Na2Si2O5 (space group P4/mmm), +1% biaxial strain in the (100) plane
functional: LDA
volume per atom: 9.3 Å³/atom
observed: unstrained Na2Si2O5 (P21/c): volume 12.80 Å³/atom (diffraction)

Bi3Eu (space group #123), -0.75% biaxial strain in the (001) plane
functional: PET-OMat-S (machine-learned potential)
ΔE vs. the undeformed cell: 0.651 meV/atom
average in-plane normal stress (+ tensile, − compressive): -0.492 GPa